InFeNP (Pmm2, No. 25), +1.5% biaxial strain in the (001) plane by PBEsol => lattice constant a 3.446 Å, length of lattice vector b 3.624 Å, lattice constant c 4.903 Å, D_calc 5.848 g/cm3, mean distance to the closest neighbouring atom 2.020 Å, shortest bond length from Fe to its first coordination sphere 1.851 Å
CdPTe3 (R-3) by PBE => theoretical energy band gap 0.37 eV
CuIn2 (P-3m1), at 2 GPa by RPBE => theoretical energy band gap 0.00 eV
Y3AlN4 (Cmmm, No. 65) by GLLB-SC => theoretical E_g^dir 1.878 eV
wurtzite CuCl (P6_3mc, No. 186) by PET-OMAD-S (machine-learned potential) => mean atomic volume 18.5 Å³ per atom; vs lab value: volume 21.25 Å³/atom (diffraction)
cubic HfO2 (Fm-3m) by LAK => formation energy from the elements -3.85 eV atom⁻¹; vs lab value: HfO2 (phase not stated): formation enthalpy -1094 kJ/mol
Be3ZnO4 (Amm2, No. 38), +0.75% uniaxial strain along [010] by PBEsol => m_e* 0.45 m_e
Ni3PSn2Cl (R3m, No. 160), -2% uniaxial strain along [11-20] by PET-OMat-S (machine-learned potential) => E_strained − E_unstrained 1.525 meV atom⁻¹, σ (uniaxial, tension positive) -1.492 GPa
EuTlSSe (R3m, No. 160) by MACE-MPA-0 (machine-learned potential) => Voigt–Reuss–Hill shear modulus 13.51 GPa, Young's modulus (Voigt–Reuss–Hill average) 35.29 GPa, elastic modulus C11 56.55 GPa, elastic modulus C12 22.56 GPa, elastic modulus C13 23.68 GPa, elastic modulus C33 31.76 GPa
ReSTe (F-43m) by PET-MAD-S 1.6 (machine-learned potential) => bulk modulus B_0 79 GPa
TiNbCo4 (F-43m) by revPBE => density of states within about 0.2 eV of the Fermi energy 1.502 states/eV per atom
AgFeF4 (P2_1/c, No. 14) by PBE+U => magnetization M 0.00 μ_B/atom
CuIn3 (R-3m) by PBE => density of states within about 0.2 eV of the Fermi energy 0.371 states/eV per atom
GeSiO4 (Cmmm, No. 65), +1% biaxial strain in the (100) plane by PET-OMAD-S (machine-learned potential) => E_strained − E_unstrained 3.540 meV atom⁻¹, average in-plane stress (σ_xx + σ_yy)/2 (tensile > 0) 6.372 GPa
PtPd2NiGe4 (Pm, No. 6) by PBE => density of states within about 0.2 eV of the Fermi energy 0.320 states/eV per atom
SnSiC2 (P63mc) by PBE => orientationally averaged effective hole mass (harmonic average) 0.485 m_e
In6WO12 (R-3, No. 148), -0.75% biaxial strain in the (0001) plane by PBEsol => lattice constant a 9.429 Å, lattice constant c 8.999 Å, D_calc 7.655 g/cm3, mean distance to the closest neighbouring atom 2.012 Å, shortest bond length from W to its first coordination sphere 1.930 Å, first-shell W bond distance (max.) 1.930 Å; vs lab value: unstrained In6WO12 (R-3): a = 9.494, c = 8.952 Å
Co2Ni3Si10 (Immm), +0.8% uniaxial strain along [010] by MACE-MPA-0 (machine-learned potential) => E_strained − E_unstrained 0.295 meV atom⁻¹, σ (uniaxial, tension positive) 0.892 GPa
GeZrO3 (Pm-3m, No. 221), on the lattice of SnZrO3 by MACE-MPA-0 (machine-learned potential) => bulk modulus B_0 143 GPa
Gd2Au2GaSb (P-6m2, No. 187) by r2SCAN (remark: doubtful: it includes the strain energy of another functional's geometry) => formation energy from the elements -0.82 eV atom⁻¹
Ca2BiTaO6 (I4/m) by LDA => formation energy from the elements -2.81 eV atom⁻¹
BaTiO3 (Amm2), +1.5% biaxial strain in the (010) plane, other dimensions held by PBEsol => mean distance to the closest neighbouring atom 2.074 Å, shortest bond length from Ba to its first coordination sphere 2.779 Å, first-shell Ba bond distance (max.) 2.979 Å
InB2As3 (P3m1, No. 156) by MS2 => density of states within about 0.2 eV of the Fermi energy 0.278 states/eV per atom
Ru2N (R-3m, No. 166) by r2SCAN => density of states within about 0.2 eV of the Fermi energy 1.042 states/eV per atom, mean Fermi velocity ⟨v_F⟩ 4.410 10⁵ m/s